compound; symmetry; theory; result; experiment
Ge13 Ir4 Yb3; Pm-3n, No. 223; DFT (r2SCAN); net μ_spin (SOC) 0.18 μB per formula unit; -
B2 Ba2 Ca1 S6; C2/m, No. 12; DFT (r2SCAN); "electron effective mass along b 0.73 mₑ; electron effective mass along a direction 10° from the reciprocal axis c* 0.75 mₑ; effective electron mass at 10° to the a direction 3.7 mₑ"; -
FrYTe2; R-3m; r²SCAN+rVV10; electron effective mass 0.46 mₑ; -
As3 Bi2 Te1 Y6; C2/m, No. 12; r²SCAN+rVV10; "ε″ (interband, 3 eV) 11; ε″ (interband, 5 eV) 9.8"; -
As1 Pt2; P6_3/mmc, No. 194; DFT (r2SCAN); volume 17 Å3/atom; -
Ag1 P1 Pt5; P4/mmm, No. 123; DFT (r2SCAN); DOS at the Fermi level 0.72 per eV per atom; -
Nb6 Ru5 V1; Cmmm, No. 65; DFT (r2SCAN); "CIE 1976 lightness 82; a* 1; b* 1; chroma C* 1"; -
Y4MgZn2Ga; R-3m; DFT (r2SCAN); "ε″ (interband, 3 eV) 13; ε″ (interband, 5 eV) 5.2"; -
Ba5 Cl2 O9 Ru2; P6_3/mmc, No. 194; DFT (r2SCAN); "conduction-band density-of-states effective mass 4.4 mₑ; conduction band effective density of states N_c at room temperature 2.3e+20 cm⁻³; energy offset of the next same-spin conduction band 0.00 eV; hole mass 9.9 mₑ; density of states effective mass of holes 14 mₑ; effective DOS N_v (T = 300 K) 1.3e+21 cm⁻³"; -
Tl3I2Cl; C2/c; r²SCAN+rVV10; "average atomic basin volume of thallium from Bader analysis 33.2 Å³; average atomic basin volume of iodine from Bader analysis 48.5 Å³; average atomic basin volume of chlorine from Bader analysis 33.1 Å³"; -
Pd6CuSb; P4/mmm; DFT (r2SCAN); "real part of the dielectric constant at a wavelength of 633 nm -7.8; ε″(633 nm) 25"; -
BaNi6Ga12; R-3m; DFT (r2SCAN); "small-sphere absorption in water over the 400–700 nm range 13 μm²/μm³; small-sphere absorption in water over the 700–1350 nm range 3.8 μm²/μm³"; -
Ba1 O4 Yb2; Pnma, No. 62; hybrid DFT (HSE06); calculated E_g (direct) 4.56 eV; -
VRu2Rh8; C2/m; DFT (r2SCAN); "average atomic basin volume of vanadium from Bader analysis 9.0 Å³; average atomic basin volume of ruthenium from Bader analysis 13.5 Å³; average atomic basin volume of rhodium from Bader analysis 14.2 Å³"; -
Cr1 Cu1 Hf1 S4; P2, No. 3; hybrid DFT (HSE06); calculated VBM–CBM gap 1.6 eV; -
Y2Ni2Pt5Zn; P4/mbm; DFT (r2SCAN); "plasma energy 2.92 eV; root mean square (RMS) electron velocity on the Fermi surface 3.10 ×10⁵ m/s; ρ_0 × λ 20.1 ×10⁻¹⁶ Ω m²; minimum plasma frequency 2.87 eV; maximum plasma frequency 3.03 eV; ρλ along the most favorable axis 18.6 ×10⁻¹⁶ Ω m²"; -
PbZrO3 (lead zirconate); Cm, No. 8; DFT (r2SCAN); crystal density 7.89 g/cm3; PbZrO3 (Pbam): density = 8.3 g/cm³
Fe1 La3; Pnma, No. 62; DFT (r2SCAN); "largest spin magnetic moment in an atom-centered sphere 1.90 μB; splitting between spin-up and spin-down bands averaged over the top 1 eV of filled states 0.035 eV; average spin splitting in the lowest 1 eV of unoccupied states 0.036 eV; maximum current spin polarization 15 %; energy of the lowest competing magnetic order relative to the lowest altermagnetic order 3.1 meV per magnetic atom"; -
As4 Ba2 Cu3; Ibam, No. 72; DFT (r2SCAN); "optical reflectivity R at 450 nm 42 %; optical reflectivity R at 550 nm 43 %; optical reflectivity R at 633 nm 41 %; optical reflectivity R at 650 nm 40 %"; -
RbH2PO4; I-42d; DFT (r2SCAN); volume 13 Å3/atom; RbH2PO4 (Fdd2): volume = 13.04 Å³/atom (diffraction)
B1 Ir1 Ru2 Y1; P4/mmm, No. 123; DFT (r2SCAN); "ε″ (interband, 3 eV) 27; ε″ (interband, 5 eV) 14"; -
K2NaUBr6; P21/c; r²SCAN+U; "n(K 3p) per atom summed over filled states 6.0; centroid of the occupied K 3p PDOS (E_VBM = 0) -14.16 eV; n(U 6d) per atom summed over filled states 1.7; n(U 5f) per atom summed over filled states 3.2; centroid of the occupied U 5f PDOS (E_VBM = 0) -0.09 eV; n(Br 4p) per atom summed over filled states 5.5"; -
Al1 In1 Sr1; C2/m, No. 12; DFT (r2SCAN); "CIE 1976 lightness 82; a* -3; b* 0.00; chroma C* 3"; -
Co4Ir5; Immm; DFT (r2SCAN); "C11 560 GPa; C12 111 GPa; C13 210 GPa; C22 467 GPa; C23 259 GPa; C33 358 GPa"; -